formula	space group	system	lab value	method	result
Mo3N2	I4/mmm	-	-	DFT-PBE	ΔE_f -0.26 eV atom⁻¹
TiCu4Se4	P-43m	-	-	HSEsol	magnetic moment per atom 0.00 μB per atom
Sb2O3	C2/c	-	Sb2O3 (phase not stated): formation enthalpy = -699.61 kJ/mol (298 K)	DFT (r2SCAN)	ΔE_f -1.39 eV atom⁻¹
YPd2Sb	Fm-3m	(100) surface	-	DFT (r2SCAN)	surface energy γ 1.05 J m-2
NbTa2N3	P-62m	-	-	DFT (r2SCAN)	bulk modulus B_0 351 GPa
TaTl3S4	P-43m	-	TaTl3S4 (I-43m): band gap = 2.7 eV (optical absorption edge)	HSEsol	calculated band gap E_g 1.57 eV
WSr3O6	P2_1/c	-	-	DFT (r2SCAN)	ΔE_f -2.99 eV atom⁻¹
Cd13Sb10	P-1	-	-	hybrid DFT (HSE06)	calculated min. direct gap 0.66 eV
NbKSe3	Cmc2_1	-	-	hybrid DFT (HSE06)	volume per atom 28.8 A^3/atom
Pb25O42	Cm	spin polarization neglected	-	r2SCAN+rVV10	mass per unit volume 8.62 g cm⁻³; atomization energy per atom 3.99 eV atom⁻¹
Fe2OBr4	C2/m	-	-	r2SCAN+U+rVV10	mass per unit volume 4.07 g cm⁻³; energy relative to competing phases 194 meV per atom
MoCrAl2O6	R3	-	-	hybrid DFT (HSE06)	maximum magnetic moment on an individual atom 2.32 Bohr magnetons; spontaneous magnetization 0.00 T
cinnabar HgTe	P3121	-	HgTe (F-43m): density = 8.2 g/cm³ (300 K), cohesive energy = 1.6 eV per atom (298 K)	DFT (r2SCAN)	mass per unit volume 8.32 g cm⁻³; energy relative to competing phases 34 meV per atom; atomization energy per atom 1.53 eV atom⁻¹
Ca2K4As2Te	I4/mmm	-	-	hybrid DFT (HSE06)	calculated band gap E_g 2.04 eV
CoCuF6	P-1	-	-	r2SCAN+U	magnetic moment per atom 0.25 μB per atom
AlBaSiH	P3m1	-	-	hybrid DFT (HSE06)	calculated band gap E_g 1.20 eV
Cd2SiO4	Fddd	-	-	DFT-PBE	volume per atom 13.0 A^3/atom
UO3H	Cm	-	-	hybrid DFT (HSE06)	calculated band gap E_g 3.08 eV
CeRb3F6	Fm-3m	-	-	DFT (r2SCAN)	calculated min. direct gap 0.70 eV
CrMgK2Cl6	I4/mmm	-	-	r2SCAN+U+rVV10	ΔE_f -1.94 eV atom⁻¹
ScAlN2	R-3m	compare: mixture	-	DFT-PBEsol	V_0 (PBEsol) 9.73 A^3/atom; E_form at the PBEsol level -1.636 eV atom⁻¹
cubic Laves phase Ir2Eu	-	-	-	DFT (r2SCAN)	modulus of elasticity in shear 68 GPa; Young's modulus 182 GPa
ScYSi3	Cmcm	-	-	DFT (r2SCAN)	magnetic moment per atom 0.00 μB per atom
RuAlSrBaO6	F-43m	-	-	DFT (r2SCAN)	mass per unit volume 6.28 g cm⁻³; atomization energy per atom 5.64 eV atom⁻¹
KZnAs	P63/mmc	-	-	HSEsol	calculated min. direct gap 1.14 eV; mass per unit volume 3.85 g cm⁻³; energy relative to competing phases -88 meV per atom
SbSiTe3	R-3	-	band gap = 0.6 eV (powder, optical absorption edge)	hybrid DFT (HSE06)	calculated band gap E_g 0.92 eV
AgNaF4	I4/mcm	-	-	DFT-PBEsol	magnetic moment per atom 0.00 μB per atom
Fe3CoO6	R3	-	-	DFT-PBE	maximum magnetic moment on an individual atom 3.36 Bohr magnetons; spontaneous magnetization 0.60 T; abs((N_↑ − N_↓)/(N_↑ + N_↓)) at E_F 7 %; min(E_non-FM) − E_FM -152 meV per magnetic atom
ordered Ta0.75Nb0.25O2	C2	-	-	DFT (r2SCAN)	ΔE_f -2.87 eV atom⁻¹
TeO3	R-3c	gap: HSE06, wavelength: 589, thickness: 500	-	an independent-particle absorption spectrum (r2SCAN, shifted to HSE06's gap)	calculated energy of the absorption threshold above the fundamental gap 0.43 eV; refractive index at 589 nm 2.14; double refraction for 589 nm light 0.039
LaI2	P2_1/m	-	-	r2SCAN+rVV10	mass per unit volume 5.26 g cm⁻³; energy relative to competing phases 39 meV per atom; atomization energy per atom 3.99 eV atom⁻¹
TaLaO4	P2/c	-	-	hybrid DFT (HSE06)	ΔE_f -3.36 eV atom⁻¹